Calculated properties

* tetragonal Ag2CdGeSe4 in I-4: DD-r2SCANH with spin-orbit coupling theoretical band gap 1.18 eV
* alpha-AgAlO2: r²SCAN theoretical band gap 1.86 eV [observed: optical gap 3.6 eV (powder, diffuse reflectance)]
* orthorhombic KVMoO6 in Pnma: r²SCAN theoretical band gap 3.26 eV
* monoclinic Ca3CdTi8F40 in Cm: PBE0 theoretical band gap 7.30 eV